DFT-PBE predicts that monoclinic Al₄P₃As [Cm] has a static dielectric constant of 10.7. DFT (LDA) gives In2YAlN4 [Ama2] a mean electron effective mass of 0.14 electron masses. PW91 predicts that cubic AgVO₃ [Fd3̄m] (lattice fixed to that of AgTaO₃) has a hole mass (harmonic mean over directions) of 0.851 m_e. revPBE gives monoclinic ScGaAl₂N₄ [Pm] a mean electron effective mass of 0.32 electron masses. DFT (LDA) predicts that cubic GaNi₂Al [Fm3̄m] has a density of states within about 0.2 eV of the Fermi level of 0.414 states/eV per atom and a mean Fermi velocity of 7.338 10⁵ m/s. DFT-PBEsol gives tetragonal CsRbPb₂I₆ [P4/mmm] a hole mass (harmonic mean over directions) of 0.116 m_e. DFT-PBE gives trigonal MnZn₄S₅ [P3m1] (under biaxial strain of -0.8% in the (112̄0) plane) a computed band gap of 0.34 eV. SevenNet-0 (machine-learned potential) predicts that orthorhombic Mg₆Zn₂Te₇Se [Imm2] (under biaxial strain of -0.75% in the (001) plane) has a volume of 26.0 Å³ per atom. In experiments on unstrained WSe2 (P63/mmc), the highest zone-centre phonon is 310 cm⁻¹ (resonant Raman scattering). DFT (LDA) gives 2H-WSe₂ (under biaxial strain of +2% in the (0001) plane, other dimensions fixed) (remark: without LO-TO splitting) a highest zone-center phonon frequency of 304 cm⁻¹. DFT-PBE gives cubic MnCoNi₂ [F4̄3m] a mean Fermi velocity of 1.538 10⁵ m/s, a spin polarisation near the Fermi level of -63.72 % and a largest spin moment on one atom of 3.120 μB. DFT-PBE gives cubic BaSrTi₂O₆ [Fm3̄m] (under biaxial strain of -1.5% in the (001) plane) a volume of 12.4 Å³ per atom. Measurements on RbI (Fm-3m) at ambient pressure find a volume of 49.47 Å³/atom (diffraction). DFT-PBE gives rock-salt RbI (at a pressure of 0.5 GPa) a volume of 50.4 Å³ per atom. DFT-PBE predicts that a sheet of Sb2Se2Te (-1.5% biaxial strain in its plane) (remark: without LO-TO splitting) has a highest zone-center phonon frequency of 196 cm⁻¹. AM05 gives orthorhombic Ta₃VS₁₀ [Amm2] a volume of 27.6 Å³ per atom. GW (G0W0 from PBE) predicts that trigonal GaAl₂As₃ [P3m1] (lattice fixed to that of GaAl₂P₃) has a computed band gap of 1.73 eV. DFT (r2SCAN) gives fluorite-type PtIn₂ (under biaxial strain of +2% in the (001) plane) a lowest optical phonon at the zone centre (negative if imaginary) of 125.6 cm⁻¹. DFT (r2SCAN) gives an isolated sheet of InGaSe₂ (lattice fixed to that of InGaS₂) (remark: doubtful) an electron affinity of 3.84 eV. SevenNet-l3i5 (machine-learned potential) gives monoclinic CdHgV₂O₇ [C2] a bulk modulus of 72 GPa. PET-OMat-S (machine-learned potential) gives FePt2Ni2 [Imm2] a lowest optical phonon at the zone centre (negative if imaginary) of 89.46 cm⁻¹. DFT (r2SCAN) predicts that tetragonal Cu₂CdGeO₄ [I4mm] (lattice fixed to that of Cu₂CdSnO₄) has a mean distance to the nearest neighbour of 2.027 Å and a mean distance from the Ge site to its 4 nearest neighbours of 2.003 Å. optB86b-vdW gives orthorhombic PtNi₂ [Immm] ([100] axis strained uniaxially by -2%) a net magnetic moment of 0.54 μB per atom. Experimentally, unstrained PtS2 (P-3m1) has a band gap of 0.95 eV (layer-type structure). r²SCAN+D3(BJ)-ATM predicts that trigonal PtS₂ [P3̄m1] (under biaxial strain of +1.6% in the (0001) plane, other dimensions fixed) (remark: doubtful: it relaxed to a cell whose proportions differ from the given one's by over 8%) has a computed band gap of 0.91 eV. MACE-MPA-0 (machine-learned potential) gives tetragonal Na₂Zn [I4/mcm] (remark: doubtful: it relaxed to a cell whose proportions differ from the given one's by over 8%) a shear modulus (Hill average) of 7.33 GPa, a Young's modulus (Hill average) of 18.72 GPa, an elastic constant C11 of 19.23 GPa, an elastic constant C12 of 12.01 GPa, an elastic constant C13 of 8.93 GPa and an elastic constant C33 of 27.98 GPa. optB88-vdW predicts that W2Re2Se7Te [Pm] has a computed band gap of 0.00 eV. DFT-PBE gives tetragonal Ba₂SrPbO [P4/mmm] (under biaxial strain of +2.4% in the (001) plane) a computed band gap of 0.00 eV. DFT (r2SCAN) predicts that monoclinic La₂Lu₂N₃F₃ [Pm] (under biaxial strain of -2% in the (001) plane) has a hole mass (harmonic mean over directions) of 1.110 m_e, an energy relative to the unstrained cell of 7.506 meV/atom and a mean in-plane stress, positive in tension of -3.591 GPa. DFT-PBEsol gives monoclinic LaScSi₂O₇ [C2] (lattice fixed to that of LaLuSi₂O₇) a mean electron effective mass of 2.36 electron masses. DFT-PBEsol predicts that rhombohedral K₂Li₂AsBr [R3m] (at a pressure of 0.5 GPa) has a computed band gap of 0.32 eV. DFT-PBEsol predicts that hexagonal LaAl₃C₃ [P6₃/mmc] has a volume of 13.3 Å³ per atom. DFT (r2SCAN) predicts that tetragonal SrAl₂ZrO₆ [P4/mmm] (at a pressure of 8 GPa) has a mean electron effective mass of 0.62 electron masses. SevenNet-0 (machine-learned potential) gives rock-salt CdS [Fm-3m] (remark: doubtful: it includes the strain energy of another functional's geometry) an energy relative to the wurtzite structure of 128.5 meV/atom. GFN1-xTB (tight binding) gives SnSi2 [I4/mmm] an energy relative to the P-3m1 structure of 90.31 meV/atom.